First-principles data

| Formula | Symmetry | Case | Theory | Remark | Result | expt. |
|---|---|---|---|---|---|---|
| W2Re2SSe7 | P3m1, no. 156 | - | rev-vdW-DF2 | - | mean atomic volume 20 Å3/atom | - |
| GeHfO4 | Cmmm, no. 65 | - | PBEsol | - | hole effective mass mh* harmonically averaged over directions 1.674 m₀ | - |
| GeSi2O6 | C2, no. 5 | biaxially strained by +2.4% in the (001) plane | rigid-ion Morse (force field) | - | elastic strain energy 3.521 meV per atom; mean in-plane normal stress in the tension-positive convention 1.648 GPa | - |
| YAl4BN6 | P3m1, no. 156 | at 6 gigapascals | PBE | - | mean atomic volume 11 Å3/atom | - |
| cubic CaSnO3 | - | - | PW91 | - | lowest zone-center optical phonon frequency (negative if imaginary) -144.0 cm^-1 | - |
| MnFeNi6 | P4/mmm, no. 123 | biaxially strained by +1.2% in the (110) plane | MEAM (force field) | - | elastic strain energy 3.319 meV per atom; mean in-plane normal stress in the tension-positive convention 3.879 GPa | - |
| YAu2Cd | Fm-3m | - | AM05 | - | electronic DOS in a window of about ±0.2 eV centered on the Fermi energy 0.521 states/eV per atom; Fermi-surface average of vF 7.316 10⁵ m/s | - |
| L12 Cu3Al | Pm-3m, no. 221 | - | SevenNet-0 (machine-learned potential) | - | formation enthalpy -0.2 eV/atom | Cu3Al (phase not stated): formation enthalpy -16.8 kcal/mol, or -0.182 eV/atom (298 K) |
| MgZr2N3I | P4/mmm, no. 123 | - | PET-OMAD-S (machine-learned potential) | - | formation enthalpy -1.4 eV/atom | - |
| Mg6N2PSb | P4/mmm, no. 123 | uniaxial strain ∥ [110]: -3.6% | WC | - | calculated band gap 1.0 eV | - |
| Ge3N4 | I-43d, no. 220 | - | MACE-MPA-0 (machine-learned potential) | without LO-TO splitting | highest-frequency Γ mode without LO–TO splitting 783 cm^-1 | Ge3N4 (Fd-3m): highest zone-centre phonon 854 cm⁻¹ (polycrystal, Raman) |
| Al6N2As3Sb | P3m1, no. 156 | - | LAK | - | calculated band gap 0.0 eV | - |
| L12 TiCo3 | - | - | PBEsol | - | mean atomic volume 11 Å3/atom | volume 11.38 Å³/atom (diffraction) |
| PbSi2Ge3 | P3m1, no. 156 | (0001) in-plane biaxial strain of +2.25%, no out-of-plane cell relaxation | PBEsol | - | calculated band gap 0.0 eV | - |
| In3NPAs | P3m1, no. 156 | ε = +1.5% along [0001], all other strain components zero | PBE+D3(BJ) | - | electronic DOS in a window of about ±0.2 eV centered on the Fermi energy 0.127 states/eV per atom; elastic strain energy 2.201 meV per atom; applied uniaxial stress (σ > 0 for tension) 1.954 GPa | - |
| InGaAsBi | R3m, no. 160 | - | PBE | - | mean atomic volume 32 Å3/atom | - |
| MoSTe | R3m, no. 160 | - | rev-vdW-DF2 | - | mean atomic volume 21 Å3/atom | - |
| TlCl | F-43m, no. 216 | - | HSE03 | - | calculated lowest direct band-gap energy E_dir 3.986 eV | TlCl (CsCl structure, Pm-3m): smallest direct gap 3.41 eV (4.2 K, X6+ to X6-) |
| cubic SrTiO3 | - | uniaxial strain ∥ [111]: +1.5% | HSE06 | doubtful: it includes the strain energy of another functional's geometry | elastic strain energy -0.882 meV per atom | - |
| Sc4S3Se3 | - | two-dimensional structure | SCAN | - | ionization energy 6.9 eV | - |
| Ge2SSe | - | two-dimensional structure, ε_biax = -2% in plane | PBEsol | doubtful | longest Ge bond length in the first coordination shell 2.874 angstrom | - |
| GeSi3 | P-4m2, no. 115 | - | PBE | - | VRH shear modulus G 59.13 GPa; modulus of elasticity (Hill average) 142.8 GPa; elastic stiffness c11 168.0 GPa; elastic stiffness c12 25.62 GPa; elastic stiffness c13 51.27 GPa | - |
| Pd6Si2Ge | P3 | - | SevenNet-0 (machine-learned potential) | doubtful: it relaxed to a cell whose proportions differ from the given one's by over 8% | mean atomic volume 15 Å3/atom | - |
| LiZn2O3 | C2/c, no. 15 | uniaxial strain ∥ [010]: -2.4% | r2SCAN+D3(BJ) | doubtful | electronic DOS in a window of about ±0.4 eV centered on the Fermi energy 0.522 states/eV per atom | - |